{"compound": "BaCaO4Ru", "space_group": "I4mm", "method": "GGA-PBEsol", "volume per atom [A^3/atom]": 13.6}
{"compound": "CN2Ti3", "space_group": "Immm", "system": "-1.6% biaxial strain in the (001) plane", "method": "PET-OMAD-S (machine-learned potential)", "volume per atom [A^3/atom]": 9.3}
{"compound": "Ir2Ni2SiGe3", "space_group": "Pm", "system": "at 8 GPa", "method": "GGA-PBEsol", "volume per atom [A^3/atom]": 13.4}
{"compound": "platinum(IV) sulfide (PtS2)", "space_group": "P-3m1", "method": "r²SCAN+D3(BJ)-ATM", "remark": "doubtful: it relaxed to a cell whose proportions differ from the given one's by over 8%", "volume per atom [A^3/atom]": 19.0, "expt.": "volume 18.26 Å³/atom (diffraction)"}
{"compound": "Bi2Sb4SeTe8", "space_group": "Cm", "method": "r²SCAN+D3(BJ)", "volume per atom [A^3/atom]": 32.8}
{"compound": "cubic strontium hafnium oxide", "space_group": "Pm-3m", "method": "DFT-LDA", "volume per atom [A^3/atom]": 13.5}
{"compound": "pyrochlore Y2Hf2O7", "space_group": "Fd-3m", "system": "+1% uniaxial strain along [110]", "method": "PET-OMat-S (machine-learned potential)", "volume per atom [A^3/atom]": 13.2}
{"compound": "Ru3TaTi2", "space_group": "P4/mmm", "method": "GGA-PBEsol", "volume per atom [A^3/atom]": 14.6}
{"compound": "Ba2ZrSnO6", "space_group": "P4/mmm", "system": "at 10 GPa", "method": "DFT-LDA", "volume per atom [A^3/atom]": 13.4}
{"compound": "AlBBaF2O3", "space_group": "P-62c", "system": "-0.5% biaxial strain in the (0001) plane", "method": "PET-OMAD-S (machine-learned potential)", "volume per atom [A^3/atom]": 11.9, "expt.": "unstrained AlBBaF2O3 (P63/m): volume 12.12 Å³/atom (diffraction)"}
{"compound": "InS2Ta", "space_group": "P-6m2", "method": "GGA-PBEsol", "volume per atom [A^3/atom]": 20.2}
{"compound": "MgO6Zn5", "space_group": "P-3m1", "system": "-2% uniaxial strain along [11-20]", "method": "PET-OMAD-S (machine-learned potential)", "volume per atom [A^3/atom]": 9.6}
{"compound": "CeLaSb2Te2", "space_group": "P4mm", "method": "PET-OMat-S (machine-learned potential)", "volume per atom [A^3/atom]": 30.6}
{"compound": "InMg2Tl", "space_group": "F-43m", "method": "r2SCAN meta-GGA", "volume per atom [A^3/atom]": 24.8}
{"compound": "InO6TlV2", "space_group": "R-3", "system": "R-3 order with 100% unlike pairs", "method": "GGA-PBEsol", "volume per atom [A^3/atom]": 23.6}
{"compound": "CrFeI4", "space_group": "Cm", "method": "vdW-DF2", "volume per atom [A^3/atom]": 35.7}
{"compound": "CuO6Pb2Tl2", "space_group": "I4/mmm", "system": "at 2.5 GPa", "method": "PET-MAD-S 1.6 (machine-learned potential)", "volume per atom [A^3/atom]": 14.5}
{"compound": "GeSi7", "space_group": "P3m1", "method": "GFN1-xTB (tight binding)", "volume per atom [A^3/atom]": 22.3}
{"compound": "hafnium titanate (HfTiO4)", "space_group": "P21", "system": "+1% uniaxial strain along [100]", "method": "PET-MAD-S 1.6+D3(BJ) (machine-learned potential)", "volume per atom [A^3/atom]": 10.6}
{"compound": "BaSrZr2O6", "space_group": "Cmcm", "system": "+1.6% biaxial strain in the (001) plane", "method": "r2SCAN meta-GGA", "volume per atom [A^3/atom]": 14.7}
{"compound": "C4Si3Sn", "space_group": "P-43m", "system": "-2.4% uniaxial strain along [111]", "method": "r2SCAN meta-GGA", "volume per atom [A^3/atom]": 11.4}
{"compound": "Mn3NiCu2Al6", "space_group": "P2/m", "system": "at 1.5 GPa", "method": "SevenNet-0 (machine-learned potential)", "volume per atom [A^3/atom]": 12.7}
{"compound": "TaW2MoSe8", "space_group": "P3m1", "method": "GFN1-xTB (tight binding)", "volume per atom [A^3/atom]": 19.0}
{"compound": "Nb2CN", "space_group": "P4/mmm", "method": "PET-OMAD-S (machine-learned potential)", "volume per atom [A^3/atom]": 10.7}
{"compound": "CoFePt2", "space_group": "Fm-3m", "method": "GGA-PBE", "remark": "not the ground state", "volume per atom [A^3/atom]": 14.0}
{"compound": "IPZn2", "space_group": "Cm", "method": "GGA-PBE", "volume per atom [A^3/atom]": 23.0}
{"compound": "vanadium mononitride (VN)", "space_group": "P63/mmc", "method": "GGA-PBE", "volume per atom [A^3/atom]": 8.6, "expt.": "VN (Fm-3m): volume 8.82 Å³/atom (293 K, diffraction)"}
{"compound": "L12 Ir3Pa", "system": "+1.2% biaxial strain in the (001) plane", "method": "r²SCAN+SOC", "volume per atom [A^3/atom]": 17.0, "expt.": "unstrained Ir3Pa (Pm-3m): volume 16.57 Å³/atom (diffraction)"}
{"compound": "MoO9W2", "space_group": "Cmmm", "system": "+2% biaxial strain in the (010) plane", "method": "PET-OMAD-S (machine-learned potential)", "volume per atom [A^3/atom]": 15.5}
{"compound": "CN5Ti6", "space_group": "C2/m", "system": "+0.75% biaxial strain in the (100) plane", "method": "PET-OMat-S (machine-learned potential)", "volume per atom [A^3/atom]": 9.8}
{"compound": "HgS2SeZn2", "space_group": "P3m1", "method": "TPSS", "volume per atom [A^3/atom]": 23.1}
{"compound": "SiSn7", "space_group": "P3m1", "method": "SevenNet-0 (machine-learned potential)", "volume per atom [A^3/atom]": 34.2}